vdW-DF-cx run on monoclinic C10H8BrN3O2 [P2_1/m, No. 11], +2% (001) biaxial strain (remark: doubtful: the k-points may have missed a band edge, or a crossing of bands) finished: hole eff. mass (directional harmonic avg.) = 6.329 m0
r²SCAN run on tetragonal MnBeS2 [I-42d, No. 122] finished: electron effective mass m* = 2.02 m0
r²SCAN run on monoclinic BiCaSe2Br [C2/m, No. 12] finished: hole eff. mass (directional harmonic avg.) = 1.777 m0
r²SCAN run on cubic Ni2GeS4 [Fd-3m, No. 227], +3% (001) biaxial strain finished: atomic volume = 16.9 Å^3/atom
LAK run on tetragonal AgRb2F5 [P4/mmm, No. 123], -0.5% axial strain in the [100] direction finished: calculated bandgap energy = 0.00 eV
PET-OMat-S (machine-learned potential) run on Ga6NP5 [P3m1], -0.5% biaxial strain in the (0001) plane finished: energy difference ΔE with respect to the unstrained lattice = 0.558 meV atom⁻¹, ⟨σ∥⟩ (tension positive) = -0.931 GPa
mBJ run on C2HgN2 [I-42d], at 2 GPa finished: hole eff. mass (directional harmonic avg.) = 2.304 m0
PET-OMat-S (machine-learned potential) run on orthorhombic SnCdZn6Ca8 [Cmmm, No. 65] finished: bulk modulus = 31 GPa
r²SCAN run on tetragonal Au8Fe [I4/mmm, No. 139] finished: mean density of states in a window of roughly ±0.2 eV centred on EF = 0.470 states/eV per atom, spin polarization ratio near the Fermi energy = -45.40 %, largest atomic spin magnetic moment = 3.233 μ_B
mTASK run on orthorhombic SnMgPSb [I2_12_12_1, No. 24], with the lattice vectors of MgSnPAs finished: calculated lowest direct bandgap = 1.793 eV
PBEsol run on AgCuGa2Te3Se [Pc] finished: E_form = -0.24 eV/atom
HISS run on Fe4PtPd3 [P4/mmm], on the lattice of Fe4CoPd3 finished: mean density of states in a window of roughly ±0.2 eV centred on EF = 0.258 states/eV per atom, spin polarization ratio near the Fermi energy = -32.64 %, largest atomic spin magnetic moment = 3.470 μ_B
LDA run on NbSnSi6C4Ge4 [Amm2] finished: mean density of states in a window of roughly ±0.4 eV centred on EF = 0.363 states/eV per atom
optB88-vdW run on monoclinic Au2Ag3Pd5Mg2 [Cm, No. 8] finished: mean density of states in a window of roughly ±0.4 eV centred on EF = 0.361 states/eV per atom
MACE-MPA-0 (machine-learned potential) run on Ca4AgO5 [I4/m] finished: E_form = -2.51 eV/atom
r²SCAN run on Sc2NiVO6 [R3] finished: net magnetization = 0.30 μB/atom
mBEEF run on monoclinic Ni7Co2Fe3 [C2, No. 5], +2% (001) biaxial strain finished: net magnetization = 1.45 μB/atom
PBE0 run on triclinic N2S7 [P-1, No. 2] finished: calculated bandgap energy = 3.73 eV
PBEsol run on Ba2CN2Cl2 [C2/m] finished: density = 3.815 g/cc, average nearest-neighbor distance = 2.206 angstrom, length of lattice vector a = 9.919 angstrom, lattice constant b = 4.524 angstrom, lattice constant c = 7.543 angstrom, angle between the a and c axes of the conventional cell = 97.40 degrees
r²SCAN run on rhombohedral Pd4SrO8 [R-3m, No. 166] (remark: doubtful: the cells may be in different spin or electronic states, so their differences needn't come from the stated change) finished: E_form = -0.88 eV/atom
HSE06 run on InAl3PAs3 [Pmm2], -1.6% uniaxial strain along [001] finished: calculated lowest direct bandgap = 1.970 eV, energy difference ΔE with respect to the unstrained lattice = 1.381 meV atom⁻¹, uniaxial stress (+ tensile, − compressive) = -1.150 GPa
MS-PBEl run on orthorhombic Cu9NiPt2 [Cmmm, No. 65] (remark: doubtful: it includes the strain energy of another functional's geometry) finished: E_form = -0.08 eV/atom
PET-MAD-S 1.6 (machine-learned potential) run on orthorhombic Sn4InMg3 [Pmmm, No. 47] finished: Voigt–Reuss–Hill shear modulus = 10.35 GPa, Young's modulus E in the Hill approximation = 28.82 GPa, Poisson's ratio from the Hill-averaged bulk and shear moduli = 0.392, longitudinal sound velocity vl (polycrystalline) = 3.190 km/s, aggregate shear-wave velocity VS = 1.343 km/s, elastic-constant Debye temperature TD = 156.8 K
r²SCAN+rVV10 run on monoclinic Sn2WS6 [C2/m, No. 12], -2% axial strain in the [010] direction finished: atomic volume = 22.0 Å^3/atom
PBEsol run on tetragonal ZnNi2Co [P4/mmm, No. 123] finished: elastic tensor component C12 = 83.44 GPa, elastic tensor component C13 = 165.7 GPa, elastic tensor component C33 = 264.9 GPa, elastic tensor component C44 = 129.8 GPa, largest atomic spin magnetic moment = 1.682 μ_B, Poisson's ratio from the Hill-averaged bulk and shear moduli = 0.298
rVV10 run on monoclinic C4O2S4 [P2_1/c, No. 14], under an applied pressure of 0.5 GPa finished: hole eff. mass (directional harmonic avg.) = 2.728 m0
SOGGA run on orthorhombic lithium gallium sulfide (LiGaS2) [Amm2, No. 38] finished: E_form = -0.88 eV/atom
r²SCAN+rVV10 run on trigonal Pt4NbS6Se4 [P3m1, No. 156], under uniaxial strain of +2.4% in the [11-20] direction, other dimensions fixed finished: average nearest-neighbor distance = 2.453 angstrom, shortest S nearest-neighbour distance = 2.397 angstrom, longest S bond length in the first coordination shell = 2.522 angstrom
GAM run on tetragonal PtW8 [I4/mmm, No. 139], under an applied pressure of 16 GPa finished: atomic volume = 15.2 Å^3/atom
BEEF-vdW run on tetragonal HgAg2Sc3 [P4/mmm, No. 123] finished: E_form = -0.24 eV/atom
HSE06 run on In3PAs2 [Imm2], +1.6% biaxial strain in the (001) plane, other dimensions held finished: calculated lowest direct bandgap = 0.455 eV [experiment: unstrained In3PAs2 (alloy, F-43m): band gap 0.7 eV (0 K, transmission edge and photoluminescence)]
PBEsol run on trigonal AlIn3Sc2N6 [P3m1, No. 156] finished: hole eff. mass (directional harmonic avg.) = 0.534 m0